1. Sn3SSe5 (P3m1): PBE+D3(BJ) lattice parameter a 3.806 Å, c-axis length 17.90 Å, ρ 5.791 g cm⁻³, mean nearest-neighbour (NN) spacing 2.697 Å, shortest Se–neighbor distance in the first coordination shell 2.714 Å, maximum first-shell bond length around selenium 2.720 Å
2. Ta2O5 (Pmmn), +1% biaxial strain in the (100) plane, other dimensions held: GGA-PBEsol direction-averaged hole mass m_h (harmonic mean) 2.240 mₑ, strain energy per atom 3.846 meV atom⁻¹, average in-plane stress (tensile positive) 4.685 GPa
3. orthorhombic MgCo3Ni3Sn6 (Cmm2, #35), under biaxial strain of +1.6% in the (001) plane: GGA-PBEsol lattice parameter a 5.381 Å, b 9.306 Å, c-axis length 8.376 Å, ρ 8.625 g cm⁻³, mean nearest-neighbour (NN) spacing 2.635 Å, shortest Ni–neighbor distance in the first coordination shell 2.595 Å
4. TaIrSi2 (Pmn21), +1.5% biaxial strain in the (001) plane: GGA-PBE maximum first-shell bond length around silicon 2.767 Å, strain component in the direction normal to (001) -1.352 %
5. trigonal GaAlN2 (P3m1, #156), under biaxial strain of +0.8% in the (0001) plane: DFT-LDA average volume per atom 10.8 Å³ per atom
6. trigonal SnReS3Se (P3m1, #156): rev-vdW-DF2 average volume per atom 21.1 Å³ per atom
7. h-WO3 (P6/mmm, #191), +2% uniaxial deformation along [1-100]: RPBE electron effective mass m* 0.25 mₑ; vs observed: unstrained WO3 (P21/c): electron mass 0.9 m_e (298 K, approximate value)
8. TaNBr (Cmmm), at 4 GPa: GGA-PBE density of states N(E) averaged over approximately E_F ± 0.2 eV 0.411 states/eV per atom
9. tetragonal HfZrSi2O8 (I-4m2, #119), biaxially strained by +3% in the (001) plane, cell otherwise fixed: MACE-MPA-0 (machine-learned potential) (remark: without LO-TO splitting) maximum zone-center phonon frequency (no LO-TO splitting) 908 cm⁻¹; vs observed: unstrained HfZrSi2O8 (alloy, I41/amd): highest zone-centre phonon 1014 cm⁻¹ (Raman spectroscopy)
10. orthorhombic Ba3Al2Si2 (Immm, #71), under biaxial strain of +2% in the (010) plane: PBE+D3 average volume per atom 31.7 Å³ per atom; vs observed: unstrained Ba3Al2Si2 (Immm): volume 29.86 Å³/atom (diffraction)
11. tetragonal Mg3SeTe2 (I-4m2, #119): MACE-MPA-0 (machine-learned potential) (remark: without LO-TO splitting) maximum zone-center phonon frequency (no LO-TO splitting) 273 cm⁻¹
12. tetragonal TeI2 (P4_2/mnm, #136), at 2 GPa: HSE06@PBE calculated energy band gap 0.42 eV
13. tetragonal HgIn2Te4 (I-4, #82): GGA-PBE calculated lowest direct band-gap energy E_dir 0.557 eV; vs observed: band gap 0.86 eV (defect chalcopyrite (uncertain), 298 K)
14. cubic Pb2TiSnO6 (Fm-3m, #225): GGA-PBE minimum optical phonon frequency ω_min at the Γ point (imaginary modes negative) -132.0 cm⁻¹, relative permittivity ε_r (electronic contribution, averaged over directions) 7.102, directionally averaged long-wavelength refractive index 2.665, double refraction (n_e − n_o) 0.000
15. Ti3SnO8 (C2/m), +2.4% biaxial strain in the (001) plane: DFT-LDA maximum first-shell bond length around tin 2.067 Å, strain component in the direction normal to (001) -3.092 %
16. Ti2SO (Imm2), -1% uniaxial strain along [100]: GGA-PBEsol strain energy per atom 1.203 meV atom⁻¹, axial stress under uniaxial loading (tensile positive) -3.021 GPa
17. orthorhombic Fe2CoPd2Ni (Amm2, #38): PET-OMat-S (machine-learned potential) B_0 155 GPa
18. cubic Nb6PtAu (Pm-3, #200), biaxially strained by -2.4% in the (001) plane, cell otherwise fixed: GGA-PBE density of states N(E) averaged over approximately E_F ± 0.2 eV 1.175 states/eV per atom, strain energy per atom 34.16 meV atom⁻¹, average in-plane stress (tensile positive) -13.07 GPa
19. cubic Li2InSn (Fm-3m, #225): r²SCAN density of states N(E) averaged over approximately E_F ± 0.2 eV 0.252 states/eV per atom
20. w-BN (P63mc), +1% biaxial strain in the (0001) plane: PBE+D3(BJ) average volume per atom 6.0 Å³ per atom; vs observed: unstrained BN (F-43m): volume 5.91 Å³/atom (diffraction)
21. cubic InS (Fm-3m, #225), fixed GdS cell: GGA-PBEsol density of states N(E) averaged over approximately E_F ± 0.4 eV 0.425 states/eV per atom
22. monoclinic Se2S (C2, #5), biaxially strained by -3% in the (001) plane, cell otherwise fixed: r2SCAN+rVV10 strain energy per atom 5.140 meV atom⁻¹, average in-plane stress (tensile positive) -1.028 GPa
23. cubic Ta2MoHg (Fm-3m, #225), at 12 GPa: DFT-LDA average volume per atom 16.2 Å³ per atom
24. orthorhombic VMo2Si6 (Fmmm, #69), under biaxial strain of +1.5% in the (100) plane: RPBE calculated energy band gap 0.00 eV
25. tetragonal NaO4I (I4_1/a, #88), ε = +2.4% along [110], all other strain components zero: CHGNet 0.3.0 (machine-learned potential) minimum optical phonon frequency ω_min at the Γ point (imaginary modes negative) 75.26 cm⁻¹
26. rhombohedral In3GaAs2Bi2 (R3m, #160): GGA-PBE ρ 6.153 g cm⁻³, mean nearest-neighbour (NN) spacing 2.726 Å, lattice parameter a 4.534 Å, c-axis length 44.65 Å, avg. NN distance at the Bi site (4 neighbors) 2.845 Å
27. TiSe2, 2D sheet, ε_biax = +1% in plane: PET-OMAD-S (machine-learned potential) strain energy per atom 1.441 meV atom⁻¹, average in-plane stress (tensile positive) 0.657 N/m
28. tetragonal Ga3Al2As3Sb2 (I-4m2, #119): GGA-PBE minimum optical phonon frequency ω_min at the Γ point (imaginary modes negative) 50.82 cm⁻¹
29. Ga2TeSe, 2D sheet: r²SCAN calculated energy band gap 1.71 eV
30. triclinic CoAu4 (P-1, #2): EAM (force field) B_0 178 GPa
31. trigonal SnSiGe2 (P3m1, #156), ε = +2.4% along [11-20], all other strain components zero: r²SCAN strain energy per atom 5.527 meV atom⁻¹, axial stress under uniaxial loading (tensile positive) 2.847 GPa
32. tetragonal BaIn4 (I4/mmm, #139): PET-OMat-S (machine-learned potential) average volume per atom 31.4 Å³ per atom